DFT results

Formula, Symmetry, System, Functional, Result, expt.
Mo1 S1 Te1, R3m, -, GW (G0W0@r²SCAN), computed minimum direct energy gap 1.828 eV, -
GeS2, I-42d, at 6 GPa, DFT-HSE06, computed minimum direct energy gap 3.340 eV, -
Al2 As3 Ga1, C222, -, DFT-HSE06, computed minimum direct energy gap 2.132 eV; hole effective mass (harmonic mean over directions) 0.218 m_0, -
S2 Se1 Zn3, I-4m2, -, DFT-HSE06, computed minimum direct energy gap 2.952 eV, -
I1 N3 Rb2, P4/mbm, -, DFT-HSE06, computed minimum direct energy gap 5.209 eV, -
CdHgO2, R-3m, -, DFT-r2SCAN, computed minimum direct energy gap 0.913 eV, -
Hg1 Pb1 S1 Se1, P3m1, -, optB86b-vdW, computed minimum direct energy gap 0.935 eV, -
Al1 B1 Cu2 S4, I-4, +1.6% biaxial strain in the (001) plane, HISS, computed minimum direct energy gap 3.409 eV; strain energy 3.106 meV/atom; average in-plane stress (tensile positive) 1.870 GPa, -
Cs2PbCl2At2, I4/mmm, at 3 GPa, DFT-HSE06, computed minimum direct energy gap 2.783 eV, -
MgGeO3, Cmcm, on the lattice of MgSiO3, DFT (LDA), computed minimum direct energy gap 4.142 eV, "unstrained MgGeO3 (Pbca): optical gap = 5.68 eV (polycrystal, 295 K, diffuse reflectance)"
Al3 As3 In1 P1, Pmm2, "-3% uniaxial strain along [010], other dimensions held", DD-r²SCANH, computed minimum direct energy gap 2.046 eV, -
P2 Si1 Zn1, Pna2_1, -, DFT-HSE06, computed minimum direct energy gap 2.235 eV, P2 Si1 Zn1 (I-42d): smallest direct gap = 2.96 eV (298 K)
ordered Zr0.75Ti0.25Se2, R-3m, -, HSE06+D3(BJ), computed minimum direct energy gap 0.603 eV, -
ordered Sc0.5Al0.5N, Pmc2_1, -, DFT-HSE06, computed minimum direct energy gap 3.380 eV, -
ordered Mo0.25W0.75S2, P-6m2, -, HISS, computed minimum direct energy gap 2.321 eV, "Mo0.25W0.75S2 (alloy, P63/mmc): optical gap = 1.9 eV (1 layer, reflectance contrast at room temperature)"
ottemannite (Sn2S3), Pnma, +1% uniaxial strain along [010], PBEsol0, computed minimum direct energy gap 1.994 eV; strain energy 0.561 meV/atom; longitudinal stress in uniaxial tension (+) or compression (−) 0.770 GPa, -